PBE gives a (111)-oriented surface of LuGe [Cmcm] a work function φ of 3.93 eV.
r²SCAN+rVV10 predicts that a (101)-oriented surface of marcasite-type OsAs<sub>2</sub> has a γ<sub>surf</sub> of 1.78 J/m².
DD-r²SCANH with spin-orbit coupling predicts that InAlF<sub>4</sub> [C2/c] has an energy by which the lowest direct gap exceeds the band gap with the DD-r2SCANH functional of 0.52 eV.
r²SCAN+rVV10 predicts that Sr<sub>2</sub>InN [Pmma] has a theoretical density of 4.64 g/cm³, a formation energy with respect to competing phases of 88 meV atom⁻¹, an atomisation energy per atom of 3.45 eV atom⁻¹ and a Fermi-level density of states of 0.34 per eV per atom.
r²SCAN+rVV10 gives HoTe<sub>3</sub> [Cmcm] a volume per atom of 29.8 Å³/atom. As measured, it has a volume of 29.07 Å³/atom (300 K, diffraction).
r2SCAN predicts that CaSmSi2 [Pmmn] has a volume per atom of 23.4 Å³/atom.
r²SCAN+D4 gives AgBiSbTe4 [R3m] a volume per atom of 30.6 Å³/atom.
PBEsol gives LaCuSi [P6<sub>3</sub>/mmc] a net spin moment of 0.00 Bohr magnetons per atom.
PBE gives TiC on 2.9 nm HfO2 and 0.4 nm SiO2, oxygen plane with 3 N, contact plane with 1 Al and 3 Ga, second plane with 2 B a gate-source threshold voltage of 0.235 V, a log10 of the gate leakage current density of -6.84 A/cm², a sheet carrier concentration in the channel of 7.58 10¹²/cm², an effective WF of 4.44 eV and a work of separation per unit area of 4.86 J/m².
PBE predicts that the (112) surface of Sr2Pt2Cd [Immm] has a work function φ of 2.94 eV.
a learned potential, on a structure that the potential relaxed and DFT didn't gives Cd2SbPO6 [P21] a V<sub>MLIP</sub> (MLIP-relaxed geometry, not DFT-relaxed) of 13.50 Å³/atom, an E<sub>f</sub> (MLIP energy and geometry, not DFT-relaxed) of -1.910 eV atom⁻¹ and a MLP-predicted formation energy with respect to competing phases for a structure relaxed by the MLP only, without DFT of -3 meV atom⁻¹.
r²SCAN+rVV10 predicts that the (0001) surface of CaAlSnH [P3m1] has a γ<sub>surf</sub> of 0.85 J/m².
r2SCAN predicts that K2ZrO2(O2) [C2/c] has a net spin moment of 0.00 Bohr magnetons per atom.
r2SCAN predicts that Tl<sub>3</sub>PO<sub>4</sub> [Imm2] has a volume per atom of 18.4 Å³/atom.
HSE06 predicts that La<sub>2</sub>TeS<sub>2</sub> [Immm] has a calculated electronic band gap of 2.73 eV.
PBEsol gives Si: silicon with 2 B added and 3 Si removed, structure 1c20d2 a total energy change from the initial state of 0.12 eV.